Calculated properties

Compound  Symmetry  Case  Method  Result  experimental value
BaSc2OF6  No. 65  -  DFT-r2SCAN  ΔH_f -4.12 eV atom⁻¹  -
Li5CuSe3  No. 156  -  DFT-HSE06  computed band gap E_g 2.73 eV  -
KVF6  R-3  -  r2SCAN+rVV10  calculated density 3.19 g cm⁻³; formation energy with respect to competing phases -115 meV atom⁻¹; crystal binding energy relative to isolated atoms 4.52 eV atom⁻¹  -
Co2CrCl6  No. 12  -  r2SCAN+U+rVV10  computed band gap E_g 1.35 eV  -
TlInP2Se6  P-1  -  DFT-r2SCAN  volume 28.2 Å3/atom  volume 26.06 Å³/atom (175 K, diffraction)
YAuO2  No. 166  -  DFT-r2SCAN  calculated density 8.00 g cm⁻³; formation energy with respect to competing phases 60 meV atom⁻¹; crystal binding energy relative to isolated atoms 5.75 eV atom⁻¹  -
La2BrCl2  No. 160  -  HSEsol  volume 28.4 Å3/atom  -
LuBiTeS2  No. 160  -  r2SCAN+rVV10  calculated density 7.06 g cm⁻³; formation energy with respect to competing phases 66 meV atom⁻¹; crystal binding energy relative to isolated atoms 4.43 eV atom⁻¹  -
MgMn4Te5  Cmcm  transition: Néel  r2SCAN linear response, Monte Carlo  antiferromagnetic ordering temperature T_N from linear-response exchange parameters 302 K  -
Be6B2O9  No. 4  compare: mixture  DFT (LDA)  volume in the local-density approximation 6.72 Å3/atom; E_f (LDA) -2.961 eV atom⁻¹  -
KSc2InS4  R-3m  -  r2SCAN+rVV10  calculated density 3.43 g cm⁻³; crystal binding energy relative to isolated atoms 4.82 eV atom⁻¹  -
barium cobalt orthosilicate  No. 9  -  r2SCAN+U  computed smallest direct gap 3.27 eV  -
Mg2HgF6  Pmn21  -  DFT-HSE06  computed smallest direct gap 3.88 eV  -
AgSbP2  I-42d  -  DFT-HSE06  computed band gap E_g 0.29 eV  -
NaUOsO6  No. 8  -  DFT-r2SCAN  calculated density 7.41 g cm⁻³; formation energy with respect to competing phases 58 meV atom⁻¹; crystal binding energy relative to isolated atoms 5.74 eV atom⁻¹  -
SrCaCu4S4  P2/m  -  DFT-HSE06  computed band gap E_g 2.30 eV  -
KAu3S2  No. 186  -  HSEsol  ΔH_f -0.45 eV atom⁻¹  -
Gd2NF3  No. 31  -  a learned potential, on a structure that the potential relaxed and DFT didn't  equilibrium volume V_0 from ML force field relaxation only (no DFT relaxation) 12.70 Å3/atom; E_f (MLIP energy and geometry, not DFT-relaxed) -3.404 eV atom⁻¹; ΔE_MLIP vs. competing phases (MLIP-relaxed, not DFT-relaxed) 121 meV atom⁻¹  -
KBaBiCl6  No. 7  -  DFT-HSE06  computed band gap E_g 4.74 eV  -
lithium metaphosphate  No. 122  -  DFT-r2SCAN  electronic part of the relative permittivity at the r²SCAN level 2.38  -
LiCrF4  No. 13  -  DFT-PBE  calculated density 3.36 g cm⁻³; crystal binding energy relative to isolated atoms 4.48 eV atom⁻¹  -
KCaBiI6  No. 5  -  DFT-r2SCAN  volume 49.0 Å3/atom  -
LiSnMoF6  Cm  -  DFT-r2SCAN  calculated density 4.17 g cm⁻³; formation energy with respect to competing phases 57 meV atom⁻¹; crystal binding energy relative to isolated atoms 4.36 eV atom⁻¹  -
NaLi5(CO3)3  No. 6  -  DFT-HSE06  ΔH_f -1.92 eV atom⁻¹  -